crystal; symmetry; case; theory; remark; result; experimental value
Y5Pb3; P6_3/mcm; -; HSEsol; -; "lattice constant a 8.940 Å; lattice constant c 6.576 Å"; -
rock-salt YS; Fm-3m; -; HSE06+D3; -; Debye temperature 396 K; Debye temperature = 370 K (from elastic constants, calculated from measured sound velocities, sound velocity)
wurtzite InN; -; -; PBE0; -; volume 15 Å³ per atom; volume = 15.39 Å³/atom (diffraction)
hydroxyl topaz (Al2SiO4(OH)2); Pnma; -; HSEsol; -; theoretical least direct gap 7.56 eV; -
WAl4; Cm; -; r²SCAN; -; volume 16 Å³ per atom; -
B1 SrTe; -; -; r2SCAN+rVV10; -; cohesive energy 4.26 eV per atom; cohesive energy = 165 kcal/mol
perite PbBiO2Cl; -; -; optB86b-vdW; -; volume 20 Å³ per atom; volume = 19.49 Å³/atom (diffraction)
nickelphosphide (Ni3P); -; -; BLYP; -; "lattice constant a 9.135 Å; lattice constant c 4.454 Å"; a = 8.951, c = 4.386 Å (single crystal, 295 K, single-crystal X-ray diffraction)
Pb2NbO2(SeO3)2Cl; P2_1; -; r2SCAN+rVV10, corrected for spin-orbit coupling; -; energy of formation -1.6 eV per atom; -
1T-SnSe2; -; -; rVV10; -; "lattice constant a 3.938 Å; lattice constant c 6.059 Å"; a = 3.811, c = 6.137 Å (powder X-ray diffraction)
rock-salt LaS; Fm-3m; -; RPBE; -; volume 26 Å³ per atom; volume = 25.08 Å³/atom (diffraction)
green phase BaGd2CuO5; -; -; RPBE; -; "lattice constant a 12.479 Å; lattice constant b 5.812 Å; lattice constant c 7.444 Å"; a = 12.321, b = 5.724, c = 7.226 Å (diffraction, on the paper's own axes)
C15 YRh2; -; -; LDA; -; volume 17 Å³ per atom; volume = 17.56 Å³/atom (diffraction)
BaLa2In2S7; Pbam; r2SCAN-optimized structure; HSE; -; theoretical least direct gap 2.24 eV; -
HoVO4; I4_1/amd; -; PBE0; -; bulk modulus 144 GPa; bulk modulus = 143 GPa (powder, high-pressure X-ray diffraction in argon)
γ'-Bi2MoO6; -; -; revPBE; it relaxed far from the starting structure; energy of formation -1.5 eV per atom; -
crocoite (PbCrO4); -; -; RPBE; it relaxed far from the starting structure; bulk modulus 18 GPa; bulk modulus = 57 GPa (powder, 295 K, X-ray diffraction in a diamond cell)
MnV2O4; Fd-3m; -; rVV10; -; theoretical band gap 0.0 eV; -
orthorhombic Sb2S3; -; -; optB86b-vdW; -; "longitudinal speed of sound 3.41 km/s; transverse speed of sound 1.93 km/s; Debye temperature 213 K"; Debye temperature = 310 K (orthorhombic)
gamma-CuBr; -; -; vdW-DF3-opt2; -; TO phonon at Γ 133 cm⁻¹; zone-centre TO phonon = 135 cm⁻¹ (zincblende, 40 K)
rock-salt NaCl; Fm-3m; -; PBE+D3; -; "elastic constant C33 61.6 GPa; elastic constant C44 12.5 GPa; elastic constant C66 12.5 GPa"; C44 = 13 GPa (rock-salt, 298 K), C66 = 12.8 GPa (single crystal)
rhombohedral B4C; -; r2SCAN-optimized structure; G0W0@r2SCAN; -; theoretical least direct gap 2.68 eV; band gap = 2.0 eV (icosahedral)
BiPS4; Ibca; -; BEEF-vdW; -; volume 26 Å³ per atom; volume = 24.13 Å³/atom (diffraction)
B33 ZrPd; -; -; r2SCANh; -; volume 19 Å³ per atom; -
bixbyite In2O3; Ia-3; -; BLYP; -; "elastic constant C33 210 GPa; elastic constant C44 53.2 GPa; elastic constant C66 53.2 GPa"; -
Mg3Al2Si3O12; Ia-3d; -; r2SCAN+rVV10; without LO-TO splitting; top optical phonon 1072 cm⁻¹; -
rock-salt RbBr; Fm-3m; -; r2SCAN0; -; theoretical band gap 6.5 eV; band gap = 7.5 eV (at an uncertain temperature)
Rb; Im-3m; -; r2SCAN+D3; -; lattice constant a 5.689 Å; a = 5.585 Å (bcc, 0 K)
ilmenite-type NiTiO3; -; -; vdW-DF3-opt2; without LO-TO splitting; top optical phonon 654 cm⁻¹; highest zone-centre phonon = 705 cm⁻¹ (powder, Raman spectroscopy)
PbB4O7; Pmn2_1; -; MACE-MPA-0 (a learned potential that was trained on PBE), at its own relaxed structure and not DFT's; -; energy of formation -2.2 eV per atom; formation enthalpy = -2858 kJ/mol (298 K)
full-Heusler Ru2TiGe; -; -; revPBE; -; volume 14 Å³ per atom; -
beta-GaS; P6_3/mmc; -; LAK; -; "lattice constant a 3.658 Å; lattice constant c 15.829 Å"; a = 3.586 Å (GaS type)